## C40 tantalum disilicide (space group P6₄22, no. 181), -1.5% (0001) biaxial strain
CHGNet 0.3.0 (machine-learned potential) results
volume: 14.4 Å³/atom
experimental value: unstrained TaSi2 (P6422): volume = 14.47 Å³/atom (diffraction)

## Mg₃Cd₂HgTe₆ (space group Cm, no. 8), ε_[100] = +3%, uniaxial
PBEsol results
volume: 34.2 Å³/atom

## TaRh2Al5 (space group Cm)
HSE06 results
volume: 14.9 Å³/atom

## Nb₂TaAl (space group P4/mmm, no. 123)
WC results
volume: 17.2 Å³/atom

## Pt₃AgCu₄ (space group P2/m, no. 10)
PET-OMat-S (machine-learned potential) results
volume: 14.1 Å³/atom

## PdTe (palladium monotelluride) (space group Fm3̄m, no. 225), +1.5% (001) biaxial strain
PET-OMat-S (machine-learned potential) results
volume: 22.4 Å³/atom
experimental value: unstrained PdTe (P63/mmc): volume = 21.17 Å³/atom (diffraction)

## Y2PtZn (space group P4/mmm)
SevenNet-l3i5 (machine-learned potential) results
volume: 22.4 Å³/atom

## Y2Pt3Pd3 (space group Pmmm)
rMS-RPBEl results
volume: 17.1 Å³/atom

## CoRuNi₂Cu₈ (space group I4/mmm, no. 139)
PBEsol results
volume: 11.3 Å³/atom

## ZrNiSi₃ (space group P2/m, no. 10)
MACE-MPA-0 (machine-learned potential) results
volume: 15.3 Å³/atom

## Hf₂TiTe₆ (space group C2/m, no. 12)
r2SCAN+D3(BJ) results
volume: 29.5 Å³/atom

## C₃S₈ (space group P1̄, no. 2)
r2SCAN+D3(BJ) results
volume: 20.5 Å³/atom
experimental value: volume = 20.98 Å³/atom (diffraction)

## ordered Si₀.₅Ge₀.₅ (space group P4̄m2, no. 115), +1% (100) biaxial strain
GFN1-xTB (tight binding) results
volume: 23.4 Å³/atom

## Y₄AuZn (space group P4/mmm, no. 123), +2.4% (001) biaxial strain
BEEF-vdW results
volume: 27.2 Å³/atom

## BeHgZn₈Se₆Te₄ (space group C2, no. 5)
PBEsol results
volume: 24.4 Å³/atom

## vacancy-ordered double perovskite cesium hexachloroplatinate(IV), ε_[110] = +0.8%, uniaxial
WC results
volume: 29.0 Å³/atom
experimental value: unstrained Cs2PtCl6 (Fm-3m): volume = 29.41 Å³/atom (diffraction)

## AgLi₂IrH₆ (space group P3̄m1, no. 164), -0.5% (0001) biaxial strain
PET-MAD-S 1.6+D3(BJ) (machine-learned potential) results
volume: 9.9 Å³/atom

## Mg₄La₂AuAg (space group Amm2, no. 38)
r2SCAN results
volume: 24.9 Å³/atom

## CuSn₂As₃ (space group Cc, no. 9)
r2SCAN results
volume: 25.6 Å³/atom

## YLu₂As₃ (space group I4/mmm, no. 139)
r2SCAN results
volume: 23.6 Å³/atom

## Pd2Ni (space group I4/mmm), spins alternating (001) planes
PBEsol results
volume: 13.3 Å³/atom

## Pb4SSe3 (space group R-3m)
r2SCAN results
volume: 28.7 Å³/atom

## Mg₄CuPdGe₂ (space group P6̄m2, no. 187), ε_[11̄00] = +1%, uniaxial
PBEsol results
volume: 17.6 Å³/atom

## Zr₂PdAuGa₂ (space group P3̄m1, no. 164), ordering with P3̄m1 symmetry, 25% of pairs unlike
PET-OMAD-S (machine-learned potential) results
volume: 17.3 Å³/atom